Computed values

## Pb$_{5}$SnSe$_{3}$Te$_{3}$ (space group P3m1, #156)
r2SCAN results
remark: without LO-TO splitting
top optical phonon: 141 cm⁻¹

## Ca$_{2}$OS (space group R$\bar{3}$m, #166)
LAK results
calculated band gap: 3.00 eV

## Rb$_{2}$K$_{2}$BeP$_{2}$ (space group R$\bar{3}$m, #166)
PBEsol results
elastic constant C33: 42.85 GPa
elastic constant C44: 3.58 GPa
highest zone-centre vibration of the computed cell: 856.8 cm⁻¹
Poisson's ratio (Hill average): 0.322
longitudinal speed of sound in a polycrystal: 3.479 km/s
transverse speed of sound in a polycrystal: 1.785 km/s

## Al2NP (space group Pmn21), -1% biaxial strain in the (001) plane
r²SCANh results
calculated smallest direct gap: 1.227 eV

## Li$_{2}$HgGeS$_{2}$Se$_{2}$ (space group C2, #5)
DD-PBE0 results
calculated band gap: 2.40 eV

## PbHg3S4 (space group I-42m)
r²SCAN0+SOC results
calculated smallest direct gap: 2.816 eV

## Cr$_{4}$Ga (space group I4/m, #87)
HSE06 results
lowest optical phonon at the zone centre (negative if imaginary): 210.4 cm⁻¹

## Na3TaSe4 (space group I-42m)
r2SCAN results
lowest optical phonon at the zone centre (negative if imaginary): 34.05 cm⁻¹
mean electronic relative permittivity: 3.594
long-wavelength refractive index (mean over directions): 1.896
birefringence (extraordinary less ordinary index): -0.015

## RhClI$_{2}$ (space group C2/m, #12)
rVV10 results
bulk modulus: 23 GPa

## trigonal VMoSSe3 (space group #156), at the lattice parameters of NbMoSSe3
LAK results
calculated band gap: 0.00 eV

## SbSeCl (space group P6$_{3}$mc, #186)
r²SCANh results
calculated band gap: 1.49 eV

## Zr$_{3}$SSe$_{3}$Te$_{2}$ (space group P3m1, #156)
rVV10 results
remark: without LO-TO splitting
top optical phonon: 281 cm⁻¹

## beta-cristobalite SiO$_{2}$ (space group I$\bar{4}$2d, #122)
PBEsol results
remark: doubtful: two programs disagree under PBEsol
mean lattice thermal conductivity at 300 K: 8.541 W/(m K)
lattice thermal conductivity across the c axis at 300 K: 8.674 W/(m K)
lattice thermal conductivity along the c axis at 300 K: 8.276 W/(m K)
mean lattice thermal conductivity at 300 K with a single isotope of each element: 8.554 W/(m K)
measured: SiO2 (P3121): thermal conductivity = 10.5 W/(m K) (along c, 295 K, beam-offset frequency-domain thermoreflectance); SiO2 (amorphous, vitreous silica): thermal conductivity = 1.4 W/(m K) (298 K); SiO2 (quartz, P3121): thermal conductivity = 6.69 W/(m K) (single crystal, in the basal plane, approximate value)

## CdZnSnO4 (space group Imma)
HSE06 results
calculated smallest direct gap: 2.191 eV

## CdNiC$_{2}$O$_{6}$ (space group R$\bar{3}$, #148), +2% biaxial strain in (0001), no Poisson relaxation
LDA results
largest spin moment on one atom: 1.565 μB

## ZrHfNbN3 (space group P3m1), -2.25% biaxial strain in the (0001) plane, other dimensions held
optPBE-vdW results
density of states within about 0.2 eV of the Fermi level: 0.346 states/eV per atom
energy relative to the unstrained cell: 24.02 meV/atom
mean in-plane stress, positive in tension: -15.17 GPa

## RbKTl$_{2}$S$_{2}$ (space group Pm, #6)
PBEsol results
highest zone-centre vibration of the computed cell: 220.0 cm⁻¹
energy of mixing from RbTlS and KTlS in the P3m1 structure: 0.619 meV/atom

## SiSe$_{2}$ (space group P$\bar{3}$m1, #164)
SevenNet-0+D3(BJ) (machine-learned potential) results
lowest optical phonon at the zone centre (negative if imaginary): 107.6 cm⁻¹

## MgGeN$_{2}$ (space group P6$_{3}$/mmc, #194)
PET-OMat-S (machine-learned potential) results
remark: without LO-TO splitting
top optical phonon: 990 cm⁻¹

## Sr$_{2}$SbCl (space group R$\bar{3}$m, #166), in the unit cell of Sr$_{2}$AsCl
HSE06 results
mean distance to the nearest neighbour: 3.148 Å
mean distance from the Sb site to its 6 nearest neighbours: 3.134 Å

## B2 SrTe
r2SCAN results
energy relative to the rocksalt structure: 269.9 meV/atom

## ScCu$_{4}$ZnAl$_{2}$ (space group P4/mmm, #123)
PBEsol results
volume: 13.7 Å³ per atom

## Sc$_{2}$In$_{2}$GaN$_{5}$ (space group R$\bar{3}$m, #166)
r2SCAN results
volume: 11.5 Å³ per atom

## Mg$_{2}$HgSSe$_{2}$ (space group P3m1, #156)
r2SCAN results
calculated smallest direct gap: 1.111 eV